* Ga2CdGeAs4 (space group I-42m): r2SCAN formation energy -0.3 eV per atom
* PdNiK4S4 (space group C2/m), -3.6% biaxial strain in the (001) plane: r2SCAN volume 22 Å³ per atom
* GaInAs2 (space group Pmc21): GW (G0W0 from r²SCAN) computed smallest direct gap 0.705 eV [measured: Ga0.5In0.5As (alloy, F-43m): band gap 0.81 eV]
* HfTiAg10 (space group I4/mmm), -1% uniaxial strain along [001]: MACE-MPA-0 (machine-learned potential) volume 18 Å³ per atom
* TaLaN2O (space group P3221): MACE-MPA-0 (machine-learned potential) shear modulus (Hill average) 99.47 GPa, Young's modulus (Hill average) 256.3 GPa, energy relative to the Fmmm structure -19.67 meV/atom, Poisson's ratio (Hill average) 0.288, longitudinal speed of sound in a polycrystal 6.096 km/s, transverse speed of sound in a polycrystal 3.325 km/s
* Pt2PdBaO6 (space group Cmmm): r2SCAN density of states within about 0.2 eV of the Fermi level 0.206 states/eV per atom, shear modulus (Hill average) 53.01 GPa, Young's modulus (Hill average) 145.0 GPa, Poisson's ratio (Hill average) 0.368, longitudinal speed of sound in a polycrystal 5.206 km/s, transverse speed of sound in a polycrystal 2.381 km/s
* Be2Ge2P3As (space group C2): LDA volume 17 Å³ per atom
* SnIr7 (space group Fm-3m): SG4 volume 15 Å³ per atom
* Mg2Zn5O7 (space group Imm2), Imm2 order with 29% unlike pairs: HSE06 computed band gap 2.8 eV
* AlYLaMg (space group P-43m): MACE-MPA-0 (machine-learned potential) shear modulus (Hill average) 26.87 GPa, Young's modulus (Hill average) 67.68 GPa, highest zone-centre vibration of the computed cell 211.7 cm⁻¹, energy relative to the F-43m order 11.92 meV/atom, Poisson's ratio (Hill average) 0.260, longitudinal speed of sound in a polycrystal 4.405 km/s
* delta′-niobium nitride, -1.5% uniaxial strain along [11-20]: HSE06 computed band gap 0.0 eV [measured: unstrained NbN (δ, cubic, Fm-3m): band gap 0 eV (a metal, no gap)]
* In2Au (space group Pnma), -3% biaxial strain in the (001) plane: PET-MAD-S 1.6 (machine-learned potential) volume 22 Å³ per atom [measured: unstrained In2Au (Fm-3m): volume 22.91 Å³/atom (diffraction)]
* IrZrSr2O6 (space group C2/m): r2SCAN formation energy -2.7 eV per atom
* GaCe (space group Cmcm): SevenNet-l3i5 (machine-learned potential) (remark: doubtful: it relaxed to a cell whose proportions differ from the given one's by over 8%) volume 25 Å³ per atom
* Ta2Mn3Co (space group R-3m): LDA (remark: doubtful: it includes the strain energy of another functional's geometry) formation energy -0.3 eV per atom
* GeBiS (space group C2/m): rev-vdW-DF2 volume 27 Å³ per atom
* Ni3Pt4CoSi4 (space group Pm), -1.5% biaxial strain in the (001) plane: SevenNet-0 (machine-learned potential) volume 13 Å³ per atom
* In7NP6 (space group R3m): MACE-MPA-0 (machine-learned potential) shear modulus (Hill average) 28.10 GPa, Young's modulus (Hill average) 74.38 GPa, elastic constant C11 112.7 GPa, elastic constant C12 51.13 GPa, elastic constant C13 44.80 GPa, elastic constant C33 125.8 GPa
* Ag2SnBiTe4 (space group Imma), Imma order with 46% unlike pairs: PET-MAD-S 1.6 (machine-learned potential) volume 29 Å³ per atom
* BiCsSSe (space group R3m), -1.6% biaxial strain in the (0001) plane: HSE06 computed band gap 1.9 eV
* V3As2 (space group P4/m), -1.5% biaxial strain in the (110) plane: PBEsol density of states within about 0.4 eV of the Fermi level 0.809 states/eV per atom, spin polarisation near the Fermi level 8.93 %, largest spin moment on one atom 0.864 μB, energy relative to the unstrained cell 6.331 meV/atom, mean in-plane stress, positive in tension -4.689 GPa
* ZnAuAgSiS4 (space group I-4), -1% biaxial strain in the (001) plane: MGGAC computed band gap 1.8 eV
* manganese(II) oxide (space group Cm), at 8 GPa: PET-OMat-S (machine-learned potential) (remark: doubtful: it relaxed to a cell whose proportions differ from the given one's by over 8%) volume 13 Å³ per atom [measured: MnO (Fm-3m) at ambient pressure: volume 10.96 Å³/atom (diffraction)]
* V2Hf2SiGe (space group Cmmm): PBEsol formation energy -0.7 eV per atom